Compound  Symmetry  System  Functional  Theoretical band gap [eV]  experimental value
InBCO  -  sheet  HSE03  1.78  -
cotunnite-type lead fluoride  -  -  HSE06  5.60  PbF2 (Fm-3m): band gap = 5.84 eV (298 K, reflectance)
Hf2GeSiO8  Cmm2  -  mBJ  4.72  -
zinc-blende GeC  F-43m  -  PBEsol+D3(BJ)  1.51  -
Li7Sn2  Cmmm  ε = +1.5% along [010], all other strain components zero  LDA  0.00  -
Sc2InAl3Cd3O12  Cm  -  GGA-PBEsol  1.84  -
chalcopyrite AgInS2  I-42d  -  HSE06  0.97  band gap = 1.9 eV (chalcopyrite)
LiCrPBr  P3m1  +3% (0001) biaxial strain  HSE06  1.13  -
SnSi7  P-4m2  -  HSE06  0.91  -
In3AlGa2P6  P31m  -1% biaxial strain in the (0001) plane  HSE06@PBE  1.84  -
BaZrO2Se  P4/mmm  P = 5 GPa  HSE06@PBE  2.85  -
NiAs-type scandium monotelluride  -  +1% (0001) biaxial strain  SCAN  0.00  -
La4ZrSi2O12  R-3  (0001) in-plane biaxial strain of -2.4%, no out-of-plane cell relaxation  HSE06@PBE  6.13  -
WMoS6  P4/mmm  -  GGA-PBEsol  0.00  -
Cu3Se2  P-421m  +0.75% biaxial strain in the (001) plane  GGA-PBEsol  0.00  -
Mg7ZnO8  P2/m  -1.5% (010) biaxial strain  r²SCAN  4.53  -
Ga2AlAs3  P3m1  -  B3LYP  1.89  -
Ni3Ag3Sn2  P-4m2  -  GGA-PBEsol  0.00  -
GeSiN2O  P2_1  -3% (100) biaxial strain  HSE06@PBE  5.37  -
PrOCl  P4/nmm  -3% biaxial strain in the (001) plane  LDA  0.00  -
strontium hafnate  P4/mbm  -  GGA-PBEsol  3.68  SrHfO3 (cubic perovskite, Pm-3m): band gap = 6.1 eV
Pb2Hg3SeTe4  Imm2  [001]–[100] shear strain: +2.4%  TPSS  0.56  -
CdZnV2O7  C2  -  r²SCAN  2.77  -
Ge  Ia-3  +3% biaxial strain in the (110) plane  r²SCAN  0.00  -
RbVFeO6  Imma  -  HSEsol  0.00  -
MgZnO2  P3m1  (0001) in-plane biaxial strain of +1.5%, no out-of-plane cell relaxation  HSE06@PBE  3.61  Mg0.5Zn0.5O (alloy): band gap = 4.5 eV (film, metastable solid solution)
RbKMg2F6  P4/mmm  (001) in-plane biaxial strain of -2.4%, no out-of-plane cell relaxation  HSE06@PBE  9.95  -
SnSiO4  I4_1md  (001) in-plane biaxial strain of +2.4%, no out-of-plane cell relaxation  GGA-PBEsol  1.99  -
Hf3VCN3  Amm2  AFM, alternating (001) planes  optB88-vdW  0.00  -
Cu2TlSe2  I4/mmm  +1.2% (100) biaxial strain  GGA-PBEsol  0.00  -
tetragonal perovskite barium titanate  -  +1% (001) biaxial strain  GW (G0W0 from LDA)  3.30  unstrained BaTiO3 (P4mm): band gap = 3.1 eV (bulk)
GaAl2PAs2  I-4m2  +1% (001) biaxial strain  GW (G0W0 from PBE)  1.95  -